HFeO2 [Pnma] was studied in TPSS, where its density of electronic states g(E) within roughly 0.4 eV on either side of the Fermi level equals 0.351 states/eV per atom, its spin polarization near the Fermi level equals -94.01 % and its max. atomic spin moment ms equals 0.926 μB. When HFeO2 (α (goethite), Pnma) is measured, the ordered moment is 4 μB (for Fe).
PdPt [Fd-3m] was studied in WC (remark: doubtful), where its density of electronic states g(E) within roughly 0.4 eV on either side of the Fermi level equals 1.524 states/eV per atom.
In8N7As [Cm] was studied in revPBE+D3(BJ), where its density of electronic states g(E) within roughly 0.4 eV on either side of the Fermi level equals 0.057 states/eV per atom.
EuLaP2O8 [I-4m2] ((110) in-plane biaxial strain of +2%, no out-of-plane cell relaxation) was studied in PBEsol, where its density of electronic states g(E) within roughly 0.4 eV on either side of the Fermi level equals 0.750 states/eV per atom, its spin polarization near the Fermi level equals 88.72 %, its max. atomic spin moment ms equals 6.059 μB, its energy relative to the unstrained structure equals 8.435 meV atom⁻¹ and its half-trace of the in-plane stress tensor (compression negative) equals 5.427 GPa.
Within LAK, ZrTaC2 [Pmm2] (-0.75% biaxial strain in the (001) plane) is found to have a density of electronic states g(E) within roughly 0.4 eV on either side of the Fermi level of 0.244 states/eV per atom.
Ti3Nb3Al2C4 [P-3m1] (+3% biaxial strain in the (0001) plane) was studied in PBE, where its density of electronic states g(E) within roughly 0.4 eV on either side of the Fermi level equals 0.321 states/eV per atom.
C14 Laves phase Fe2Ti was studied in WC, where its density of electronic states g(E) within roughly 0.4 eV on either side of the Fermi level equals 1.293 states/eV per atom, its spin polarization near the Fermi level equals -10.05 % and its max. atomic spin moment ms equals 0.877 μB. Measurements on Fe2Ti (P63/mmc) find an ordered moment of 1.4 μB (for Fe, the largest, on the 6h site, at 4 K).
MgCuO2 [Cm] was studied in PBE, where its density of electronic states g(E) within roughly 0.4 eV on either side of the Fermi level equals 0.596 states/eV per atom, its spin polarization near the Fermi level equals -48.24 % and its max. atomic spin moment ms equals 0.545 μB.
Within LDA, ordered Hf0.5Zr0.5N [C2] is found to have a density of electronic states g(E) within roughly 0.4 eV on either side of the Fermi level of 0.307 states/eV per atom.
NbTiSi4 [P2_1/m] was studied in r2SCAN, where its density of electronic states g(E) within roughly 0.4 eV on either side of the Fermi level equals 0.392 states/eV per atom.
NbHf5C3N3 [P3m1] was studied in r2SCAN, where its density of electronic states g(E) within roughly 0.4 eV on either side of the Fermi level equals 0.242 states/eV per atom.
Within LDA, Mo4CrNbN6 [P3m1] is found to have a density of electronic states g(E) within roughly 0.4 eV on either side of the Fermi level of 0.544 states/eV per atom and a max. atomic spin moment ms of 0.001 μB.
disodium peroxide [P4/mmm] was studied in PBEsol+D3(BJ), where its density of electronic states g(E) within roughly 0.4 eV on either side of the Fermi level equals 0.511 states/eV per atom.
ordered NbAs0.75P0.25 [Cm] was studied in r2SCAN, where its density of electronic states g(E) within roughly 0.4 eV on either side of the Fermi level equals 0.240 states/eV per atom.
Within revTPSS, WMo [I41/amd] is found to have a density of electronic states g(E) within roughly 0.4 eV on either side of the Fermi level of 0.558 states/eV per atom.
Within PBE+rVV10L, Mo4ZrRuN6 [P3m1] (uniaxial strain ε = -1% along [1-100]) is found to have a density of electronic states g(E) within roughly 0.4 eV on either side of the Fermi level of 0.547 states/eV per atom.
Within PBE+D3(BJ), Zr2SSe2Te [P3m1] (+2% uniaxial strain along [1-100]) is found to have a density of electronic states g(E) within roughly 0.4 eV on either side of the Fermi level of 0.447 states/eV per atom, an energy relative to the unstrained structure of 2.336 meV atom⁻¹ and a uniaxial stress (tension positive) of 1.604 GPa.
Within PBE, manganese disulphide [Fd-3m] is found to have a density of electronic states g(E) within roughly 0.4 eV on either side of the Fermi level of 0.357 states/eV per atom, a spin polarization near the Fermi level of -9.89 % and a max. atomic spin moment ms of 2.664 μB. When MnS2 (pyrite, Pa-3) is measured, the ordered moment is 5 μB (for Mn).
Within GFN1-xTB (tight binding), W3NbSe8 [Pmm2] (-2% isotropic strain within the (010) plane) is found to have a density of electronic states g(E) within roughly 0.4 eV on either side of the Fermi level of 0.318 states/eV per atom, an energy relative to the unstrained structure of 8.404 meV atom⁻¹ and a half-trace of the in-plane stress tensor (compression negative) of -3.693 GPa.
Within SCAN, ordered Ta0.5Nb0.5W [C2/m] (C2/m site ordering, fraction of unlike pairs = 44%) is found to have a density of electronic states g(E) within roughly 0.4 eV on either side of the Fermi level of 0.688 states/eV per atom.
Ag3LiO2 [Pn-3m] (keeping the Na3LiO2 lattice) was studied in PBEsol, where its density of electronic states g(E) within roughly 0.4 eV on either side of the Fermi level equals 0.532 states/eV per atom.
Within r2SCAN+rVV10, In2B4As3P3 [Amm2] is found to have a density of electronic states g(E) within roughly 0.4 eV on either side of the Fermi level of 0.297 states/eV per atom.
MoSeTe [P2_1/m] (-0.8% isotropic strain within the (001) plane) was studied in PBE+D3(BJ), where its density of electronic states g(E) within roughly 0.4 eV on either side of the Fermi level equals 0.337 states/eV per atom, its energy relative to the unstrained structure equals 1.537 meV atom⁻¹ and its half-trace of the in-plane stress tensor (compression negative) equals -1.166 GPa.
ordered Zr0.125Hf0.875Si [Pmmm] (external pressure of 16 GPa) was studied in rSCAN, where its density of electronic states g(E) within roughly 0.4 eV on either side of the Fermi level equals 0.388 states/eV per atom.